Calculated properties

GGA-PBEsol gives Al₃AsGaP₃ in Pm a formation energy of -0.49 eV per atom.
GGA-PBEsol gives Ag₂PdY₃ in P4/mmm (at the lattice parameters of Y₃PdZn₂) a calculated band gap of 0.00 eV.
HSE06+D3 gives CS₂ in P4₂/mnm a mean electron effective mass of 1.55 electron masses.
GGA-PBEsol predicts that Ba₃NaO₉Ta₂ in P3̄m1 (remark: without LO-TO splitting) has a highest zone-center phonon frequency of 807 cm⁻¹.
HSE06+BSE predicts that C₁₀H₁₀O₄Se₂ in P1̄ has a binding energy of the lowest direct exciton of 1.244 eV, an energy of the lowest bright exciton of 3.030 eV and a refractive index at 589 nm with excitons of 2.002.
r²SCAN predicts that full-Heusler Co₂MnSn has a density of states within about 0.2 eV of the Fermi level of 0.434 states/eV per atom, a mean Fermi velocity of 4.862 10⁵ m/s, a spin polarisation near the Fermi level of 17.65 % and a largest spin moment on one atom of 3.466 μB. When it is measured, the ordered moment is 3.6 μB (L2_1, for Mn).
BEEF-vdW predicts that Co2InGe in Fm-3m has a largest spin moment on one atom of 0.786 μB.
TM gives PtCoNi2Al4 in Amm2 (remark: doubtful: it includes the strain energy of another functional's geometry) a formation energy of -0.69 eV per atom.
GGA-PBEsol gives Pt in Fm3̄m (-1.2% strain applied along the [001] axis) a volume of 15.1 Å³ per atom. As measured, unstrained Pt (Fm-3m) has a volume of 15.09 Å³/atom (diffraction).
PET-OMat-S (machine-learned potential) predicts that La₄PdPt₃Si₄ in Cc has a transverse speed of sound in a polycrystal of 1.766 km/s and an elastic Debye temperature of 210.5 K.
r²SCAN predicts that OPt₃Zr in Pm3̄m has a formation energy of -0.15 eV per atom.
HSE gives MnN₂O₂ in P3̄m1 a largest spin moment on one atom of 3.100 μB.